First-principles data

PW91 gives aluminium hydride (AlH<sub>3</sub>) (R-3c, rhombohedral) ((0001) biaxial strain, ε = -2.4%) an electron effective mass of 0.32 mₑ.
PET-MAD-S 1.6 (machine-learned potential) predicts that Pb3MgSe4 (R-3m) (remark: without LO-TO splitting) has a highest phonon wavenumber at q = 0 (without LO–TO splitting) of 242 1/cm.
DFT (PBE) gives an atomically thin sheet of Hg6 O7 Si2 (uniaxial strain ε<sub>xx</sub> = -2.4%, x ∥ shortest lattice vector) a unit cell dimension a of 5.605 angstrom, a unit-cell edge length b of 9.864 angstrom, an avg. NN distance r<sub>NN</sub> of 1.829 angstrom, a z<sub>max</sub> − z<sub>min</sub> of the atomic positions of 4.417 angstrom, a shortest center-to-vertex distance in the Hg coordination polyhedron of 2.099 angstrom and a maximum first-shell Hg–neighbour separation r<sub>max</sub> of 2.106 angstrom.
DFT (PBEsol) predicts that In2PAs (P-4m2) (at 2 GPa) has a unit cell dimension a of 4.184 angstrom, a unit-cell edge length c of 5.903 angstrom, a density ρ of 5.391 g cm⁻³, an avg. NN distance r<sub>NN</sub> of 2.546 angstrom, a shortest center-to-vertex distance in the In coordination polyhedron of 2.532 angstrom and a maximum first-shell In–neighbour separation r<sub>max</sub> of 2.589 angstrom.
DFT-LDA gives Cd1 Ge1 S2 (I4/mcm, tetragonal) a V/N of 23.4 A^3/atom.
DFT (PBE) gives intermetallic Au<sub>7</sub>In<sub>3</sub>Sn<sub>2</sub>Bi<sub>3</sub> (P3m1, trigonal) a unit cell dimension a of 4.621 angstrom, a unit-cell edge length c of 20.50 angstrom, a density ρ of 11.34 g cm⁻³, an avg. NN distance r<sub>NN</sub> of 2.899 angstrom and a shortest center-to-vertex distance in the Au coordination polyhedron of 2.797 angstrom.
PET-OMAD-S (machine-learned potential) gives PtNi2Si6 (I4/mmm) (at 4.5 GPa) a V/N of 13.7 A^3/atom.
PET-OMAD-S+D3(BJ) (machine-learned potential) predicts that the indium aluminum arsenide In<sub>2</sub>Al<sub>3</sub>As<sub>5</sub> (R3m, rhombohedral) ((0001)-plane biaxial strain: +3%, cell clamped out of plane) has an energy relative to the unstrained structure of 20.08 meV atom⁻¹ and an average in-plane normal stress (+ tensile, − compressive) of 4.144 GPa.
Measurements on unstrained GeO2 (P42/mnm) find a volume of 9.21 Å³/atom (diffraction). DFT (PBE) predicts that germanium oxide (GeO<sub>2</sub>) (Cc, monoclinic) ((001) biaxial strain, ε = -1.5%) has a V/N of 16.5 A^3/atom.
r²SCAN+D4 predicts that Cu1 Lu3 S3 Te2 (P-62m, hexagonal) ((10-10) biaxial strain, ε = +3%) has a computed bandgap of 1.71 eV.
revPBE gives the magnesium ruthenium oxide Mg<sub>2</sub>RuO<sub>4</sub> (Cmce, orthorhombic) a magnetic moment of 0.28 μ_B/atom.
MACE-MPA-0+D3(BJ) (machine-learned potential) predicts that ScCdInO4 (R3m) has a V/N of 13.9 A^3/atom.
DFT (PBEsol) gives the lithium zinc aluminum fluoride LiZnAlF<sub>6</sub> (P312, trigonal) an electron effective mass of 0.57 mₑ.
MACE-MPA-0 (machine-learned potential) gives WC-type tantalum mononitride (+2.4% axial strain in the [1-100] direction) a lowest zone-center optical phonon frequency (negative if imaginary) of 410.9 1/cm.
When unstrained SnSe (Pnma) is measured, the density is 6.18 g/cm³ (theoretical (fully dense) density). rVV10 gives SnSe (Cmcm) (-1% uniaxial strain along [100]) a unit cell dimension a of 4.280 angstrom, a unit-cell edge length b of 12.01 angstrom, a unit-cell edge length c of 4.373 angstrom, a density ρ of 5.843 g cm⁻³, an avg. NN distance r<sub>NN</sub> of 2.769 angstrom and a shortest center-to-vertex distance in the Se coordination polyhedron of 2.769 angstrom.
PBE0 gives Li2ZnTiH8 (P-1) (-1.5% uniaxial strain along [001]) a computed bandgap of 3.08 eV.
PET-OMat-S (machine-learned potential) gives Ge1 Si3 Ti2 W2 (Pmm2, orthorhombic) ((010) biaxial strain, ε = +2%) an energy relative to the unstrained structure of 7.850 meV atom⁻¹ and an average in-plane normal stress (+ tensile, − compressive) of 3.675 GPa.
Experiment gives Al2O3 (R-3c) at ambient pressure a band gap of 8.8 eV. HSE06@PBE predicts that corundum (aluminium oxide) (at 7.5 GPa) has a computed lowest direct bandgap of 8.354 eV.
r2SCAN meta-GGA predicts that As2 Be1 Si1 (P-6m2, hexagonal) (remark: doubtful: it includes the strain energy of another functional's geometry) has a heat of formation of 0.52 eV/atom.
Experiment gives unstrained Ni2GeO4 (spinel, Fd-3m) an ordered moment of 2.2 μB (for Ni, neutron diffraction). PBEsol+U gives nickel germanate (Ni<sub>2</sub>GeO<sub>4</sub>) (Fd-3m, cubic) ((001) biaxial strain, ε = +1.5%) a max. atomic spin moment m<sub>s</sub> of 1.677 μB.
MACE-MPA-0 (machine-learned potential) predicts that the potassium lanthanum titanium oxide KLaTi<sub>2</sub>O<sub>6</sub> (Fm-3m, cubic) (in the KLaHf<sub>2</sub>O<sub>6</sub> lattice) has a longitudinal sound velocity v<sub>l</sub> (polycrystalline) of 6.278 km/s, a v<sub>t</sub> (polycrystal) of 3.807 km/s and an elastic Debye temperature θ<sub>D</sub> of 519.4 K.
GW (G0W0@PBEsol) gives LiScBi2O7 (C2) a computed bandgap of 1.57 eV.
MACE-MPA-0 (machine-learned potential) gives the cadmium copper oxide Cd<sub>2</sub>CuO<sub>3</sub> (Immm, orthorhombic) a heat of formation of -0.92 eV/atom.
BLYP predicts that intermetallic LiIn<sub>2</sub>Sn (Fm-3m, cubic) has a lowest zone-center optical phonon frequency (negative if imaginary) of -27.24 1/cm.